According to AM05, BaSrSb$_{2}$O$_{7}$ in Amm2 (remark: doubtful: it includes the strain energy of another functional's geometry) has a formation energy of -1.89 eV/atom.
According to HSE06, a neutral selenium vacancy (next to 1 La, 2 Sc and 3 Tl) in La1 Sc1 Se4 Tl2 in P2/m, No. 10 (32 atoms per supercell, pure elements as reference) (remark: doubtful: it includes the strain energy of another functional's geometry) has an energy of formation of 3.63 eV.
At the r2SCAN+rVV10 level, the (100) surface of LaVNiP$_{2}$ in I$\bar{4}$m2 (5.7 Å thick film) shows a WF of 3.90 eV.
At the r²SCAN level, a neutral Eu vacancy (site 1 of 2) in Eu2SiS4 in P21/m (28-atom cell, from the pure elements) shows an energy of formation of 4.12 eV.
At the r²SCAN level, Au$_{3}$Cu$_{12}$Zn$_{10}$Ag$_{2}$ in Fmm2 (intermediate pair) (remark: doubtful) shows a pair interaction energy E$_{int}$ (negative values indicate attraction) of -0.112 eV.
At the r²SCAN level, the (001) surface of Ru$_{6}$Al$_{5}$P in Immm (6.3 Å thick film) shows a surface energy γ of 2.42 J/m^2.
At the PET-MAD-S 1.6 (machine-learned potential) level, a neutral Li vacancy in LiYPo2 in R-3m (28-atom cell, from the pure elements) shows an energy of formation of 1.43 eV.
At the r2SCAN+rVV10 level, C substituting for O in Y3ScO in R-3m (1 in 7) (remark: doubtful: it includes the strain energy of another functional's geometry) shows a substitutional energy of 5.42 eV.
At the HSE06 level, a Bi$_{Pt}$ center (next to 6 Te) in Pt$_{2}$Te$_{3}$ in C2/m (1 of 12 replaced) shows a substitutional energy of 2.17 eV.
According to PBEsol, a Te$_{P}$ center in RbZnP in P$\bar{6}$m2 (1 of 12 replaced) (remark: doubtful) has a substitutional energy of 0.10 eV.
According to MACE-MPA-0 (machine-learned potential), a neutral Li interstitial in CsKSeF6 in P312 (27-atom cell, from the pure elements) has an energy of formation of -0.49 eV.
At the HSE06 level, a neutral V$_{Sb}$ center in La$_{6}$SnSb in P4/mmm (32-atom supercell) shows a density of states N(E) averaged over approximately E$_{F}$ ± 0.4 eV of 1.025 states/eV per atom.
According to r²SCAN, the (010) surface of TiAl5 in C2/m (8.5 Å film) has a surface energy γ of 0.90 J/m^2.
According to HSE12, the (10-10) surface of AgF in P63/mmc (10.6 Å film) (remark: doubtful: it includes the strain energy of another functional's geometry) has a surface energy γ of 0.30 J/m^2.
According to PBEsol, the (100) surface of Sc$_{3}$AuO$_{6}$ in P$\bar{1}$ (12.7 Å thick film) has an electron affinity (EA) of 3.68 eV.
According to HSE06, a neutral V$_{Zn}$ center (site 1 of 3) in SrMg$_{2}$Zn$_{9}$ in C2/m (36-atom supercell) has a density of states N(E) averaged over approximately E$_{F}$ ± 0.4 eV of 0.229 states/eV per atom.
According to WC, a neutral C interstitial in Ba2AgCu in P-1 (32-atom cell, from the pure elements) (remark: doubtful: it includes the strain energy of another functional's geometry) has an energy of formation of 1.55 eV.
According to r2SCAN+SOC, a neutral Pt-on-Nb antisite (site 2 of 2) in a sheet of PtSnNb2S8 (36-atom cell) has a WF of 5.84 eV.
According to MS0, a neutral Ga$_{Al}$ center (site 3 of 3) in In$_{3}$GaAl$_{3}$N$_{7}$ in Cm (42-atom supercell) has a calculated largest energy gap near the Fermi level of 1.187 eV and a calculated energy of the lowest unoccupied state relative to the highest occupied state of 1.187 eV.
At the r2SCAN+rVV10 level, a Pd$_{Zn}$ center in ilmenite-type zinc metagermanate (1 of 8 replaced) shows a substitutional energy of 3.50 eV.
According to MACE-MPA-0 (machine-learned potential), the (010) surface of Bi$_{2}$InS$_{4}$I in C2/m (5.9 Å thick film) has a surface energy γ of 0.43 J/m^2.
At the HSE06 level, BiSO in I4/mmm shows a calculated lowest direct bandgap of 1.715 eV and a hole effective mass m$_{h}$* harmonically averaged over directions of 0.339 m₀.
At the SevenNet-l3i5+D3(BJ) (machine-learned potential) level, ordered CdGa$_{4}$P$_{4}$Se$_{0.5}$S$_{0.5}$ in Pm shows a bulk modulus B$_{0}$ of 73 GPa.
At the optPBE-vdW level, Ba$_{2}$Bi$_{2}$O$_{2}$Te$_{3}$ in C2/m shows a hole effective mass m$_{h}$* harmonically averaged over directions of 0.345 m₀.
According to PBEsol, a neutral Nb$_{Ta}$ center (site 1 of 3) in Ta$_{5}$NbMo$_{6}$ in Immm (24 atoms per supercell, pure elements as reference) has an energy of formation of 0.13 eV.
At the HISS level, the (101) surface of Pd$_{2}$Al in I4/mmm (14.1 Å thick film) shows a calculated E$_{gap}$ of 0.00 eV.
At the HISS level, Y2ZnMnO6 in C2/m shows a calculated largest energy gap near the Fermi level of 3.955 eV, a calculated energy of the lowest unoccupied state relative to the highest occupied state of 3.955 eV and a largest on-site spin moment of 2.781 μ_B.
At the HSE06 level, a neutral Pd$_{i}$ center in PdAu$_{2}$Sn$_{2}$ in C2/c (30 atoms per supercell, pure elements as reference) (remark: doubtful: it includes the strain energy of another functional's geometry) shows an energy of formation of -0.11 eV.
At the MACE-MPA-0 (machine-learned potential) level, the (100) surface of MgNiP in P4/nmm (7.5 Å thick film) shows a surface energy γ of 0.95 J/m^2.
According to PET-MAD-S 1.6 (machine-learned potential), Ag7Cu3 in P4/mmm has a formation energy of 0.04 eV/atom.
At the HSE03 level, the (010) surface of MgNiIn in Pnma (10.7 Å film) shows a WF of 3.91 eV.
According to HSE06, the (100) surface of BaMgBiF in P4/nmm (7.0 Å thick film) has a calculated E$_{gap}$ of 0.91 eV. When bulk BaMgBiF (LaOAgS-type (1111) tetragonal, P4/nmm) is measured, the band gap is 0.9 eV (powder, diffuse reflectance).